First-principles data

barium zincate (BaZnO2) (Cmcm)
functional: SevenNet-0 (machine-learned potential)
V/N: 16 Å³/atom
lab value: BaZnO2 (P3121): volume = 17.00 Å³/atom (diffraction)

Nb-In compound Nb2In (I4/mmm), Cr_{Nb}, 1 in 18
functional: DFT-PBEsol
substitution energy: 0.6 eV

Nb8As3P5 (Cmm2), neutral As_{P} (site 2 of 3), 32-atom cell, from the pure elements
functional: DFT-PBEsol
E_form: 0.7 eV

Cr-Rh-Sn compound CrRh6Sn (P4/mmm), neutral C_{i}, 32-atom cell
functional: DFT (r2SCAN)
maximum change in position of a host atom: 0.080 Å

cadmium oxide (CdO) (P63/mmc)
functional: DFT (LDA)
density of states within about 0.2 eV of the Fermi energy: 0.156 states/eV per atom
average band velocity magnitude at E_F: 1.737 10⁵ m/s

vanadium tetraphosphide (VP4) (C2/m)
functional: hybrid DFT (HSE06)
density of states within about 0.2 eV of the Fermi energy: 0.242 states/eV per atom

Cd3SSe2 (Cc), (010) slab, 6.4 Å film
functional: HISS
calculated E_gap: 2.8 eV

gamma′-Cu3Al, Na_{Al}, 25% Na
functional: SCAN+rVV10
density of states within about 0.4 eV of the Fermi energy: 0.288 states/eV per atom

Ca2CdO3 (calcium cadmium oxide) (P-3m1), (10-10) slab, 5.9 Å film
functional: DFT-PBEsol
E_surf: 1.5 J/m²

Ca-Ag-In compound CaAg3In (I4mm), (100) slab, 6.2 Å film
functional: DFT (r2SCAN)
E_surf: 0.8 J/m²

MnAg3Se4 (manganese silver selenide) (I-42m), Re_{Mn}, 1 in 4
functional: HSE03
total magnetic moment per cell: 8.072 Bohr magnetons
highest spin moment of any atom: 4.035 Bohr magnetons

B4PAsSb2 (I-42m), Bi_{Sb}, 1 in 8
functional: TM
calculated widest gap in the density of states around E_F: 0.531 eV
calculated ε(lowest unoccupied) − ε(highest occupied): 0.531 eV

Zr2PdH2 (zirconium palladium hydride) (I4/mmm), (100) slab, 9.5 Å film
functional: DFT (LDA)
WF: 4.1 eV

CuGa2Te4 (copper gallium telluride) (I-42m), neutral H_{i}, 35-atom cell
functional: N12
density of states within about 0.4 eV of the Fermi energy: 0.383 states/eV per atom

La4SnPb3O4 (I4mm)
functional: HISS
mixing enthalpy with respect to P4/nmm LaSnO and P4/nmm LaPbO: 1.460 meV/atom

HfZr3N2 (hafnium zirconium nitride) (Amm2)
functional: hybrid DFT (HSE06)
density of states within about 0.2 eV of the Fermi energy: 0.359 states/eV per atom

Ti-Sn compound Ti3Sn (Pm-3m), Sb_{Sn}, 1 in 8
functional: hybrid DFT (HSE06)
substitution energy: -0.5 eV

LaCuIn2 (Cmcm)
functional: r²SCAN+SOC
density of states within about 0.2 eV of the Fermi energy: 0.403 states/eV per atom

Sc6MoO12 (R-3), Mn substituting for Sc, 1 in 18
functional: DSH
calculated widest gap in the density of states around E_F: 4.518 eV
calculated ε(lowest unoccupied) − ε(highest occupied): 4.518 eV
total magnetic moment per cell: 4 Bohr magnetons
highest spin moment of any atom: 3.587 Bohr magnetons

CsNa2H3 (Immm), (100) surface, 8.2 Å film
functional: DFT-PBEsol
ionization energy: 3.9 eV

Ca2LaBiO6 (R-3), (11-20) surface, 9.0 Å film
functional: hybrid DFT (HSE06)
calculated E_gap: 3.1 eV

NbNiSn (F-43m), neutral Nb vacancy, 24-atom cell, from the pure elements
functional: MS1
remark: doubtful: it includes the strain energy of another functional's geometry
E_form: -0.9 eV

LaSc5Al4 (P4/mmm), (101) surface, 13.2 Å film
functional: hybrid DFT (HSE06)
density of states within about 0.2 eV of the Fermi energy: 0.606 states/eV per atom

TiTaNb2C3 (titanium tantalum niobium carbide) (R3m), neutral Vac_{Ti}, 28-atom cell
functional: r²SCAN+D3(BJ)
density of states within about 0.4 eV of the Fermi energy: 0.353 states/eV per atom